Computed values

r²SCAN predicts that Mg3Pt3Cu2 [Immm] has a volume of 14.6 Å³/atom.

PET-OMat-S (machine-learned potential) gives PdAu2In6 [C2/m] (ordered, space group Immm) a volume of 24.0 Å³/atom.

r²SCAN predicts that La6CuAuAl6Si4 [P-62m] (+1.5% biaxial strain in the (0001) plane) has a volume of 22.8 Å³/atom.

Hartree-Fock+SOC gives Cs2CaCd2S4 [C2/m] a volume of 33.3 Å³/atom.

PET-OMat-S (machine-learned potential) gives Y2FeC2 [C2/m] ((001) in-plane biaxial strain of -1.5%) a volume of 15.3 Å³/atom.

r²SCAN predicts that Sn2Ge3Se2Te3 [C2/m] has a volume of 27.4 Å³/atom.

GAM gives TiCu2Ga [Fm-3m] a volume of 13.9 Å³/atom.

r²SCAN gives NiZnAs [P4/nmm] a volume of 14.3 Å³/atom.

PET-MAD-S 1.6 (machine-learned potential) predicts that Pb5MgSe3S3 [P4/mmm] has a volume of 27.0 Å³/atom.

PBEsol gives Ca4Ni4Si3Ge [R3] ((0001) in-plane biaxial strain of +1.5%) a volume of 19.1 Å³/atom.

SCAN+rVV10 gives Bi2In2Sb2Se9 [C2/m] a volume of 27.3 Å³/atom.

r²SCAN gives TiS [P63/mmc] (under 3 GPa pressure) a volume of 14.5 Å³/atom. When TiS (P63/mmc) at ambient pressure is measured, the volume is 15.18 Å³/atom (diffraction).

MACE-MPA-0 (machine-learned potential) gives Mn3Ge [P63/mmc] a volume of 11.9 Å³/atom.

PBEsol gives CuTa2O6 [Cmmm] a volume of 11.4 Å³/atom.

r²SCAN gives Sr4MgZnSb4 [Cm] (+0.75% biaxial strain in the (001) plane) a volume of 33.6 Å³/atom.

SevenNet-0 (machine-learned potential) predicts that Mn3AsCl2Br [Pm] ((010) in-plane biaxial strain of -1.5%) has a volume of 28.1 Å³/atom.

BEEF-vdW gives Zr3NiGe2Si2 [Pmm2] (under 5 GPa pressure) a volume of 16.7 Å³/atom.

rev-vdW-DF2 gives Pt3PdSe8 [R-3m] a volume of 22.4 Å³/atom.

PBEsol gives FePdB2 [Imma] (ferromagnetically ordered) a volume of 8.9 Å³/atom.

PBEsol predicts that Hf6Sn2As [P-62m] has a volume of 20.5 Å³/atom.

r²SCAN predicts that Hf2V2SiGe [Fmm2] has a volume of 16.1 Å³/atom.

PET-OMat-S (machine-learned potential) gives FePtNi3 [Cmcm] a volume of 12.1 Å³/atom.

optB88-vdW gives rock salt NpBi a volume of 32.7 Å³/atom.

SevenNet-l3i5 (machine-learned potential) gives IrGe4 [P3121] (-1% axial strain in the [11-20] direction) a volume of 18.0 Å³/atom.

r²SCAN gives YIn5AlN7 [R3m] (+1% biaxial strain in the (0001) plane) a volume of 12.5 Å³/atom.

PBEsol predicts that Ag2UO4 [Cmmm] has a volume of 16.0 Å³/atom.

r²SCAN gives Ru3IrCo3 [R3m] (remark: doubtful) a volume of 12.8 Å³/atom.

MACE-MPA-0 (machine-learned potential) predicts that CuO [Cmce] (-0.5% axial strain in the [100] direction) (remark: doubtful: it relaxed to a cell whose proportions differ from the given one's by over 8%) has a volume of 11.2 Å³/atom. In experiments on unstrained CuO (C2/c), the volume is 10.13 Å³/atom (diffraction).

rev-vdW-DF2 predicts that CuClI [P-1] has a volume of 25.7 Å³/atom.

SevenNet-l3i5 (machine-learned potential) predicts that ZnRhCl6 [R-3] has a volume of 21.5 Å³/atom.

PET-OMAD-S+D3(BJ) (machine-learned potential) gives Hg3SeTe2 [I-4m2] a volume of 31.5 Å³/atom.

LDA gives HgBrI [Cmc21] (under 4 GPa pressure) a volume of 27.4 Å³/atom.